DFT results

Formula & Space group & experimental value & Functional & Result \\
\hline
BaSrTi2O6 & I4mm, No. 107 & Ba0.5Sr0.5TiO3 (alloy, Pm-3m): optical gap 3.05 eV (film, spin-coated at 5500 rpm on Si, annealed at 850 C, Tauc plot from reflectance); BaSrTi2O6 (alloy, Pm-3m): smallest direct gap 3.96 eV (film, optical transmittance) & HSE06 & calculated smallest valence-to-conduction band separation at the same k-point 3.34 eV; calculated electronic band gap E_g with SOC included 3.34 eV \\
In5N4 & R-3m, No. 166 & - & r2SCAN+rVV10 & ΔE_f 0.0 eV per atom \\
GdCd7Zn8AsTe7Se8 & Cm, No. 8 & - & r2SCAN+rVV10 & B_0 45 GPa \\
Al3SbTe3 & Cm, No. 8 & - & r2SCAN+rVV10 & net spin moment 0.0 μ_B/atom \\
NaBi2 & P4/nmm, No. 129 & - & r2SCAN+rVV10 & ΔE_f -0.1 eV per atom \\
(001) Ca3Sc8ThO16 surface & P2_1, No. 4 & - & r2SCAN & workfunction 3.2 eV \\
Ti16Ge8O47Se & P1, No. 1 & - & HSE06 & calculated electronic band gap 4.3 eV \\
Ag2Hg2PdF18 & P-3, No. 147 & - & HSEsol & mass per unit volume 5.00 g/cc; decomposition energy (negative if stable) 72 meV atom⁻¹ \\
Bi7AsO12 & Pm & - & r2SCAN & ΔE_f -1.3 eV per atom \\
(10-10) Ag3Al2C surface & P6_3/mmc, No. 194 & - & r2SCAN & workfunction 4.2 eV \\
(112) Pd2Pt3Al2 surface & Ibam, No. 72 & - & r2SCAN & specific surface energy 1.7 J/m2 \\
AlAsS & Pbam, No. 55 & - & r2SCAN+rVV10 & B_0 25 GPa \\